Compound; Space group; System; measured; Method; Remark; Result
NiAs-type MnSe; P63/mmc; -1% uniaxial strain along [1-100]; -; GGA-PBE; without LO-TO splitting; highest optical phonon frequency at Γ 195 cm^-1
Ga2PAs; P3m1; +1.5% biaxial strain in the (0001) plane; -; GGA-PBEsol; -; strain perpendicular to the (0001) plane -0.546 %
Ba2TiSnO6; Fm-3m; at 6 GPa; -; PET-OMat-S (machine-learned potential); without LO-TO splitting; highest optical phonon frequency at Γ 755 cm^-1
WSeTe; P3m1; -2.4% biaxial strain in the (0001) plane; -; rev-vdW-DF2; -; strain perpendicular to the (0001) plane 1.173 %
cubic perovskite PbHfO3; -; started as Pm-3m; PbHfO3 (Pbam): volume = 13.97 Å³/atom (diffraction); SevenNet-l3i5 (machine-learned potential); -; volume per atom 14.4 Å3/atom
NbAlC2; P4/mmm; -; -; PET-OMat-S (machine-learned potential); -; ΔHf -0.01 eV per atom
AgBiPI; R3m; -; -; LDA; -; ΔHf -0.12 eV per atom
Cs2PtC2; P-3m1; -2.25% biaxial strain in the (10-10) plane, other dimensions held; -; r²SCAN; -; electron band mass 0.27 m₀